[PET-OMat (a learned potential that was trained on PBE), at its own relaxed structure and not DFT's] Heusler Ru₂MnGa in Fm-3m: V/N = 13 Å³/atom
[r2SCAN+D3] zircon ErVO₄: E_form = -3.3 eV/atom
[DFT-HSE06] Ba₂CuTeO₆ in C2/m, on the r2SCAN structure: calculated band-gap energy = 3.5 eV
[LAK] rock-salt AgF: TO phonon wavenumber at the Brillouin zone centre = 184 cm^-1; vs expt.: zone-centre TO phonon 176 cm⁻¹ (low temperature)
[AM05] stannite Cu₂CdSnSe₄ in I-42m: V/N = 24 Å³/atom; vs expt.: volume 24.26 Å³/atom (diffraction)
[vdW-DF3-opt2] NiAs-type NiS: c33 = 220 GPa, c44 = 9.5 GPa, c66 = 19.5 GPa
[revPBE+D3] Ca₁₂Al₁₄O₃₃ in I-4 (remark: the highest of several in any direction): longitudinal optical phonon frequency at the Γ point = 911 cm^-1
[BEEF-vdW] inverse spinel CoGa₂O₄ in Imma: E_form = -1.5 eV/atom
[r2SCAN0] gamma-CuI in F-43m: Debye temp. = 177 K; vs expt.: Debye temperature 165 K (from elastic constants, from the elastic constants measured by Hanson et al.)
[r2SCAN+rVV10, corrected for spin-orbit coupling] CsBiGeS₄ in P2₁/c: E_form = -0.7 eV/atom
[RPBE] H-phase Ti₂CS: c33 = 336 GPa, c44 = 147 GPa, c66 = 112 GPa
[HSE06+D3] rhombohedral BiFeO₃ in R3c (remark: in its own antiferromagnetic order): magnetic moment per atom = 0.0 Bohr magnetons per atom; vs expt.: BiFeO3 (perovskite): saturation moment per atom 0.01 μB (in a saturating field, 5 K, weak ferromagnetism of canted antiferromagnet, epitaxial film, SQUID magnetometry)
[MS2] NaBrO₃ in P2₁3: E_form = -0.6 eV/atom; vs expt.: formation enthalpy -342.7 kJ/mol (single crystal)
[HSE06+D3] CaSiN2 in Pbca: E_form = -1.5 eV/atom
[r2SCAN0] L12 LuPt₃: lattice constant a = 4.033 Å; vs expt.: a = 4.027 Å (diffraction)
[DFT-PBE] α-Sc: V/N = 25 Å³/atom; vs expt.: volume 24.97 Å³/atom (diffraction)